Computed values

[DFT (PBEsol)] HgMg2S3 in P3m1 (remark: without LO-TO splitting): maximum zone-center phonon frequency (no LO-TO splitting) = 364 cm-1
[PET-OMAD-S (machine-learned potential)] WVC in I-4m2 (remark: without LO-TO splitting): maximum zone-center phonon frequency (no LO-TO splitting) = 830 cm-1
[DFT (PBEsol)] Mo₃Ti in P2/m (remark: without LO-TO splitting): maximum zone-center phonon frequency (no LO-TO splitting) = 278 cm-1
[DFT (PBEsol)] zinc-blende AlP in F-43m (remark: without LO-TO splitting): maximum zone-center phonon frequency (no LO-TO splitting) = 435 cm-1 [expt.: zone-centre TO phonon = 13.2 THz]
[DFT (PBEsol)] B3 BeS, +3% strain along [111], no Poisson relaxation (remark: without LO-TO splitting): maximum zone-center phonon frequency (no LO-TO splitting) = 563 cm-1
[DFT (PBEsol)] NbIr in P4/mmm (remark: without LO-TO splitting): maximum zone-center phonon frequency (no LO-TO splitting) = 209 cm-1
[DFT (PBEsol)] half-Heusler LiNZn, (111) in-plane biaxial strain of +1.5% (remark: without LO-TO splitting): maximum zone-center phonon frequency (no LO-TO splitting) = 485 cm-1
[DFT (PBEsol)] AlInNSb in R3m (remark: without LO-TO splitting): maximum zone-center phonon frequency (no LO-TO splitting) = 664 cm-1
[PET-OMAD-S (machine-learned potential)] BaMg₂Si₂ in I4/mmm (remark: without LO-TO splitting): maximum zone-center phonon frequency (no LO-TO splitting) = 367 cm-1
[DFT (PBEsol)] cubic Ca₃Cl₃P, (001) in-plane biaxial strain of +1.5% (remark: without LO-TO splitting): maximum zone-center phonon frequency (no LO-TO splitting) = 285 cm-1
[DFT (PBE)] ordered Hg₀.₅Zn₀.₅S in P3m1 (remark: without LO-TO splitting): maximum zone-center phonon frequency (no LO-TO splitting) = 308 cm-1
[DFT (PBEsol)] rock-salt ClLi in Fm3̄m, at a pressure of 7.5 GPa (remark: without LO-TO splitting): maximum zone-center phonon frequency (no LO-TO splitting) = 313 cm-1 [expt.: ClLi (Fm-3m): highest zone-centre phonon = 201 cm⁻¹ (film, far-infrared transmission)]
[DFT (PBEsol)] zinc-blende SZn in F4̄3m, uniaxial [111] strain of -1% (remark: without LO-TO splitting): maximum zone-center phonon frequency (no LO-TO splitting) = 284 cm-1 [expt.: unstrained SZn (F-43m): highest zone-centre phonon = 277 cm⁻¹ (Raman scattering at room temperature)]
[DFT (LDA)] ordered Hg₀.₅Mg₀.₅S in R3m (remark: without LO-TO splitting): maximum zone-center phonon frequency (no LO-TO splitting) = 341 cm-1
[DFT (PBE)] alpha-Tl (remark: without LO-TO splitting): maximum zone-center phonon frequency (no LO-TO splitting) = 82 cm-1
[DFT (LDA)] α-NiS in P63/mmc (remark: without LO-TO splitting): maximum zone-center phonon frequency (no LO-TO splitting) = 318 cm-1 [expt.: NiS (R3m): highest zone-centre phonon = 370 cm⁻¹ (Raman)]
[MEAM (force field)] rock-salt CNb (remark: without LO-TO splitting): maximum zone-center phonon frequency (no LO-TO splitting) = 530 cm-1 [expt.: zone-centre TO phonon = 17 THz (zone-centre optical mode, TO and LO not distinguished)]
[MACE-MPA-0 (machine-learned potential)] AgRhRuTi in F4̄3m (remark: without LO-TO splitting): maximum zone-center phonon frequency (no LO-TO splitting) = 194 cm-1
[DFT (PBEsol)] AlAsBN in R3m, at a pressure of 6 GPa (remark: without LO-TO splitting): maximum zone-center phonon frequency (no LO-TO splitting) = 900 cm-1
[DFT (PBEsol)] C15 V₂Zr in Fd3̄m (remark: without LO-TO splitting): maximum zone-center phonon frequency (no LO-TO splitting) = 256 cm-1
[AM05] CsCl-type YZn (remark: without LO-TO splitting): maximum zone-center phonon frequency (no LO-TO splitting) = 150 cm-1
[DFT (PBEsol)] In2GaN3 in P-3m1 (remark: without LO-TO splitting): maximum zone-center phonon frequency (no LO-TO splitting) = 558 cm-1
[DFT (PBEsol)] CaNi₂Si₂ in I4/mmm (remark: without LO-TO splitting): maximum zone-center phonon frequency (no LO-TO splitting) = 361 cm-1
[DFT (PBEsol)] Zn2SeTe in P-4m2 (remark: without LO-TO splitting): maximum zone-center phonon frequency (no LO-TO splitting) = 195 cm-1